formula, space group, case, theory, remark, result, measured
In2Ga2B4AsP7, "P1, #1", "P1 chemical order, 17% hetero-pairs", DFT-HSE06, doubtful: a label or description may not fit the structure that was computed, formation energy from the elements -0.2 eV/atom, -
SrNi2O3, "Cmmm, #65", -, WC, -, N(E) within ~0.2 eV of E_F 0.660 states/eV per atom; spin polarization near E_F -33.28 %; largest on-site spin moment 0.298 Bohr magnetons, -
HfH2Se2, "C2/m, #12", -, rev-vdW-DF2, without LO-TO splitting, highest Γ-point phonon frequency 4235 cm⁻¹, -
monoclinic benzene (C6H6), P21/c, -, LMBJ, doubtful, hole conductivity effective mass (directional harmonic mean) 3.158 m0, -
Ti2Cr2N3, "I4/mmm, #139", shear strain of +6.75% between the [110] and [001] directions, PBEsol+DMFT, -, largest paramagnetic-state d-shell local moment at long times 1.178 Bohr magnetons; largest instantaneous d-shell magnetic moment 2.271 Bohr magnetons; mass enhancement m*/m 2.276, -
Ta3PdIr2, "P4/mmm, #123", -, DFT-PBEsol, -, incompressibility 269 GPa, -
Nb2S5, C2/m, -, DFT-PBEsol, -, average distance from the S site to the atoms in its nearest-neighbour shell 2.368 Å, -
InV4NiSe8, "F-43m, #216", -, PET-OMat-S (machine-learned potential), without LO-TO splitting, highest Γ-point phonon frequency 293 cm⁻¹, -
Al2ZrTaN4, "P2/m, #10", -, DFT-r2SCAN, -, formation energy from the elements -1.4 eV/atom, -
YCo2In, "P6_3/mmc, #194", -, vdW-DF-cx, -, N(E) within ~0.2 eV of E_F 1.255 states/eV per atom; spin polarization near E_F -46.94 %; largest on-site spin moment 0.964 Bohr magnetons, -
Mn2FeCo4Ni5, "Pmm2, #25", biaxially strained by +1.5% in the (001) plane, DFT-PBEsol, -, "N(E) within ~0.4 eV of E_F 1.249 states/eV per atom; spin polarization near E_F 3.24 %; largest on-site spin moment 2.808 Bohr magnetons; E_strain 3.669 meV/atom; average in-plane normal stress (+ tensile, − compressive) 3.595 GPa", -
La2ZnPtO6, "P2_1/c, #14", -, vdW-DF-cx, -, hole conductivity effective mass (directional harmonic mean) 1.798 m0, -
PdSiTe, "Pca2_1, #29", -, DFT-r2SCAN, -, mass density 7.173 g/cc; mean nearest-neighbour distance 2.493 Å; lattice parameter a 6.207 Å; length of lattice vector b 6.322 Å; c 6.185 Å; mean bond length between the Te site and its 4 nearest neighbours 2.716 Å, -
Cd2CuHgTe4, "Pmm2, #25", -, DFT-r2SCAN, -, atomic volume 32 Å^3/atom, -
PbFe2Cl6, "P-31m, #162", fixed PbMn2Cl6 cell, DFT-HSE06, -, net magnetic moment μ 0.9 Bohr magnetons per atom, -
CaSn2S3, P-3m1, at 1.5 GPa, DFT (LDA), -, calculated smallest direct gap 0.350 eV, -
C2H6O6, "P2_1/c, #14", -, HSE06+D3, without LO-TO splitting, highest Γ-point phonon frequency 3189 cm⁻¹, "highest zone-centre phonon 3498 cm⁻¹ (295 K, polarized infrared reflectance)"
Re13Fe3, Amm2, -, MACE-MPA-0 (machine-learned potential), -, isotropic shear modulus μ (Hill approximation) 111.7 GPa; VRH Young's modulus 295.6 GPa; isotropic Poisson ratio (VRH) 0.323; isotropic aggregate V_P 4.775 km/s; polycrystalline transverse sound velocity 2.442 km/s; θ_D from the mean sound velocity 335.3 K, -
V2InO6, "C2/m, #12", -, optPBE-vdW, -, net magnetic moment μ 0.1 Bohr magnetons per atom, -
CsNa2P, "R3m, #160", -, vdW-DF3-opt1, doubtful: it includes the strain energy of another functional's geometry, formation energy from the elements -0.3 eV/atom, -
InGa5P3As3, Pmm2, -, DFT (LDA), -, atomic volume 22 Å^3/atom, -
KTlInF7, "Amm2, #38", -, DFT-PBEsol, -, atomic volume 16 Å^3/atom, -
Co6NiTa2Si2, P3m1, -, DFT (LDA), -, N(E) within ~0.4 eV of E_F 0.924 states/eV per atom, -
MnCo, "Pm-3m, #221", +4.5% uniaxial deformation along [001], DFT-r2SCAN, -, net magnetic moment μ 2.0 Bohr magnetons per atom, -
V2SSe3, "Pmn2_1, #31", fixed Sn2SSe3 cell, DFT-HSE06, -, net magnetic moment μ 0.3 Bohr magnetons per atom, -
C2H8N4O3, "P2_1/c, #14", pressure: 2 GPa, r2SCAN+D3(BJ), -, atomic volume 8 Å^3/atom, "C2H8N4O3 (P21/c) at ambient pressure: volume 8.65 Å³/atom (293 K, diffraction)"
MgHgZn3S5, "Imm2, #44", -, DFT-PBEsol, -, atomic volume 21 Å^3/atom, -
WSe2, P-6m2, at 4 GPa, AK13, -, calculated band-gap energy 1.6 eV, "WSe2 (P-6m2): optical gap 1.66 eV (film, 1 layer, 300 K, micro-photoluminescence)"
Cu2MoCl6, R-3, +0.75% biaxial strain in the (0001) plane, r2SCAN+D3(BJ), -, atomic volume 22 Å^3/atom, -
HfTa3O6, "R-3, #148", -, PET-OMat-S (machine-learned potential), -, softest optical mode frequency at q = 0 (negative if unstable) 92.05 cm⁻¹, -
Sc2O3, "C2/m, #12", -, DFT-r2SCAN, -, mean bond length between the Sc site and its 6 nearest neighbours 2.151 Å, -
C16H10ZnN4S4, C2, +2% biaxial strain in the (010) plane, HSE06+D3(BJ), -, calculated smallest direct gap 3.701 eV; hole conductivity effective mass (directional harmonic mean) 3.954 m0, -